Formula  Symmetry  System  Functional  Remark  Maximum zone-center phonon frequency (no LO-TO splitting) [1/cm]  expt.
TlInS$_2$-II  -  +2.25% shear strain between [0001] and [11-20]  MACE-MPA-0 (machine-learned potential)  without LO-TO splitting  253  -
orthorhombic ordered Sn$_{0.25}$Ge$_{0.125}$Si$_{0.625}$  Cmm2, no. 35  -  PET-OMat-S (machine-learned potential)  without LO-TO splitting  441  -
tetragonal SrHfSb$_2$Se$_2$  P4mm, no. 99  on the lattice of SrHfSb2Te2  PET-OMat-S (machine-learned potential)  without LO-TO splitting  159  -
CsCl-type CoSi  Pm-3m  +1.2% biaxial strain in the (111) plane  DFT-PBE  without LO-TO splitting  291  unstrained CoSi (P213): highest zone-centre phonon 420 cm⁻¹ (single crystal, infrared reflectivity)
Pb4SSe3  P4/mmm  -4.5% uniaxial strain along [001], other dimensions held  DFT (r2SCAN)  without LO-TO splitting  220  -
rhombohedral Pb$_2$SnTiO$_6$  R3m, no. 160  -  MACE-MPA-0 (machine-learned potential)  without LO-TO splitting  720  -
tetragonal ZrO$_2$  P4$_2$/nmc, no. 137  -  rigid-ion Morse (force field)  doubtful: the result may have an error that comes from the set-up or the analysis; without LO-TO splitting  914  highest zone-centre phonon 648 cm⁻¹ (tetragonal, powder, Raman spectroscopy)
tetragonal KNaAl$_2$Te$_4$  I422, no. 97  +1.5% uniaxial strain along [001]  DFT (r2SCAN)  without LO-TO splitting  339  -
hexagonal TiCu  P$\bar{6}$m2, no. 187  -0.8% biaxial strain in the (0001) plane  DFT-PBEsol  without LO-TO splitting  254  -
trigonal ordered VGe$_{0.5}$Sn$_{0.5}$  P3m1, no. 156  -  DFT-PBE  without LO-TO splitting  326  -
LiAu2P2  I4/mmm  -  PET-OMAD-S (machine-learned potential)  without LO-TO splitting  501  -
rhombohedral MgSnO$_3$  R3m, no. 160  +1% biaxial strain in the (0001) plane  rev-vdW-DF2  without LO-TO splitting  660  -